First-principles data

According to r2SCAN, NbFeSb in F-43m has an ion-clamped dielectric constant of 22.04, a minimum optical phonon frequency at q = 0 of 209 cm-1 and a highest Γ-point phonon frequency including LO–TO splitting of 358 cm-1. According to r2SCAN, rhombohedral HfTaC₂ in R-3m has an average volume per atom of 11.7 Å³/atom. According to r2SCAN+rVV10, monoclinic RbAuTiTe₃ in P2₁/m has a density ρ of 6.64 g/cm3, a formation energy with respect to competing phases of 15 meV/atom and an energy of cohesion of 3.62 eV per atom. At the rev-vdW-DF2 level, trigonal Li₂Sr₂LaN₃ in P3m1 shows an average volume per atom of 19.2 Å³/atom. At the PBE level, orthorhombic Ta₂Cr₃Al₁₅ in Fmmm shows a G of 81 GPa and an elastic modulus (E) of 198 GPa. According to r2SCAN+rVV10, monoclinic MgSe in Cm (ISPIN = 1) has a density ρ of 3.54 g/cm3 and an energy of cohesion of 3.64 eV per atom. Measurements on MgSe (phase not stated) find a cohesive energy of 662 kJ/mol (heats of formation). Measurements on MgSe (rock salt, Fm-3m) find a density of 4.2 g/cm³. According to G0W0 from r2SCAN, before the exciton, rhombohedral BaMg₂Mo₃O₁₂ in R-3c has a computed G0W0 band gap without excitonic effects of 7.08 eV. At the r2SCAN+U level, SrNiO3 in C2/m shows a ΔE_f of -1.86 eV per atom. At the r2SCAN level, orthorhombic BaCuCrS₃ in Cmcm shows an average volume per atom of 20.1 Å³/atom. At the PBEsol+DMFT at 600 K, paramagnetic level, monoclinic La₂MnGaO₆ in C2/m (double counting: following, kelvin: 600) shows a DMFT band gap in the paramagnetic phase of 1.7 eV, a maximum persistent local magnetic moment along one axis in the paramagnetic state (DMFT) of 3.9 μ_B and a largest unscreened (instantaneous) local moment along one axis within DMFT of 3.95 μ_B. According to r2SCAN+rVV10, monoclinic CaHBO₃ in P2₁ has a density ρ of 2.63 g/cm3, a formation energy with respect to competing phases of 9 meV/atom and an energy of cohesion of 5.84 eV per atom. At the r2SCAN+rVV10 level, KTl8InS6 in I4/m shows a net magnetization of 0.00 μB per atom. According to r2SCAN+rVV10, SrScF5 in C2/c has a G of 24.9 GPa and an elastic modulus (E) of 66.6 GPa. According to r2SCAN, tetragonal Mn₂Fe₃Al₃ in I4/mmm (remark: the magnetic order is undecided) has a net magnetization of 1.56 μB per atom. At the r2SCAN+rVV10 level, Pt3BrCl5 in P21 shows an average volume per atom of 22.6 Å³/atom. At the PBE level, trigonal RbZr₂F₉ in P-3m1 shows a density ρ of 2.61 g/cm3, a formation energy with respect to competing phases of -4 meV/atom and an energy of cohesion of 5.57 eV per atom. At the r2SCAN+rVV10 level, tetragonal Sr₂ThF₈ in I4/mmm (ISPIN = 1) shows an incompressibility of 53 GPa. At the r2SCAN+U level, monoclinic V₂O₃ in C2/c shows a computed band-gap energy of 0.77 eV. Experiment gives it an optical gap of 0.66 eV (monoclinic, low-temperature insulating phase). According to r2SCAN, tetragonal AlBAs₂ in I-42d has an average volume per atom of 17.9 Å³/atom. According to r2SCAN, LiBa2AlSi2 in Pmm2 has a net magnetization of 0.00 μB per atom. According to r2SCAN+rVV10, cubic perovskite LiSrF₃ has an average volume per atom of 10.9 Å³/atom. At the r2SCAN level, tetragonal SrCu₂O₂ in I4/mmm shows a density ρ of 3.27 g/cm3, a formation energy with respect to competing phases of 119 meV/atom and an energy of cohesion of 4.48 eV per atom. As measured, SrCu2O2 (I41/amd) has a density of 5.51 g/cm³ (single crystal, direct density measurement). According to r2SCAN, hexagonal MgReH₉ in P-6 has a net magnetization of 0.00 μB per atom. According to HSE06, CuInSnS4 in Imma has a computed E_g (direct) of 1.50 eV. When CuInSnS4 (I-4) is measured, the band gap is 1.4 eV (nanostructure, UV-vis absorption).